{"formula": "Ba3Sc2W2O12", "sg": "Pn-3m", "xc": "r²SCAN", "density [g/cm³]": 6.62, "energy above competing phases [meV/atom]": 53, "cohesive energy [eV/atom]": 6.51}
{"formula": "Nb-Rh-Pd compound NbRh3Pd2", "sg": "P-3m1", "xc": "r²SCAN", "net magnetic moment [μB per atom]": 0.00}
{"formula": "Al16Zn8Li16Se37S2", "sg": "P1", "xc": "r2SCAN+rVV10", "density [g/cm³]": 3.76, "energy above competing phases [meV/atom]": 40, "cohesive energy [eV/atom]": 3.73}
{"formula": "Ti3GaNdPb2SrO12", "sg": "P1", "case": "substitutional aluminum impurity at the titanium site", "xc": "the study of a defect (r2SCAN, against HSE06's band edges, with one trapped carrier's self-interaction removed)", "defect's formation energy in mid-gap, under the growth that favours it [eV]": 0.11}
{"formula": "MgMnMo2O8", "sg": "C2/m", "xc": "r2SCAN+U", "formation energy [eV per atom]": -2.22}
{"formula": "copper scandium sulfide Cu3ScS3", "sg": "P-31m", "xc": "HSE", "calculated band gap [eV]": 1.99, "experiment": "Cu3ScS3 (trigonal, P-3): band gap = 1.86 eV (thermal gap from conductivity)"}
{"formula": "scandium magnesium carbide Sc2MgC", "sg": "P4/nmm", "case": "O as a dilute alloying solute", "xc": "r²SCAN", "heat of solution of O on C's site [eV]": -7.14, "heat of solution of O on C's site at saturation [eV]": -0.29, "change of volume by one atom of O on C's site [Å³]": -3.3}
{"formula": "GaS (gallium monosulfide)", "sg": "R3m", "xc": "the study of doping limits (r2SCAN+rVV10, against HSE06's band edges)", "p-type doping limit above the valence-band top [eV]": -0.47, "n-type doping limit below the conduction-band bottom [eV]": -0.13, "higher doping limit [eV]": -0.13}
{"formula": "Co4Be5Ge", "sg": "R-3m", "xc": "r²SCAN", "net magnetic moment [μB per atom]": 0.00}
{"formula": "Nd-Th-Pt compound Nd2ThPt2", "sg": "C2/m", "xc": "r²SCAN", "volume [Å³ per atom]": 27.4}
{"formula": "lithium silver oxide Li5AgO4", "sg": "Fddd", "xc": "r²SCAN", "volume [Å³ per atom]": 10.1}
{"formula": "Ba2LuSi2O6F3", "sg": "P4/mmm", "xc": "HSE", "calculated least direct gap [eV]": 6.38, "calculated band gap with spin-orbit coupling [eV]": 5.78}
{"formula": "NbCsTeO6(0001) surface", "sg": "P312", "case": "another cut", "xc": "r²SCAN", "remark": "may be polar", "surface energy [J/m²]": 0.79}
{"formula": "Li-Ca-Bi compound Li7CaBi", "sg": "P3m1", "case": "(10-11) face", "xc": "r2SCAN+rVV10", "surface energy [J/m²]": 0.53}
{"formula": "Ta-W compound TaW", "sg": "Pm-3m", "xc": "r²SCAN", "bulk modulus [GPa]": 257}
{"formula": "strontium silver sulfide Sr4Ag7S8", "sg": "P3m1", "xc": "r²SCAN", "net magnetic moment [μB per atom]": 0.00}
{"formula": "SnWO4 (tin(II) tungstate)", "sg": "P213", "xc": "r²SCAN", "bulk modulus [GPa]": 19, "experiment": "bulk modulus = 22.9 GPa (powder, synchrotron XRD in a diamond-anvil cell)"}
{"formula": "yttrium rhodium copper arsenide Y2RhCuAs2", "sg": "Pmmn", "xc": "r²SCAN", "net magnetic moment [μB per atom]": 0.00}
{"formula": "MgZn3N4H8F4", "sg": "P1", "xc": "HSE", "volume [Å³ per atom]": 11.9}
{"formula": "Li-Ca-Pt-In compound LiCaPtIn", "sg": "Cmc21", "xc": "r²SCAN", "formation energy [eV per atom]": -0.73}
{"formula": "sodium lithium titanium carbide Na2LiTi3C3", "sg": "Cmcm", "xc": "r²SCAN", "calculated least direct gap [eV]": 0.79}
{"formula": "Ag5Al", "sg": "P-62m", "xc": "r²SCAN", "volume [Å³ per atom]": 16.8}
{"formula": "Mo5B5Sb", "sg": "Cmmm", "xc": "r²SCAN", "net magnetic moment [μB per atom]": 0.00}
{"formula": "Re2Ca2NaKO10", "sg": "P4/nmm", "xc": "r²SCAN", "net magnetic moment [μB per atom]": 0.00}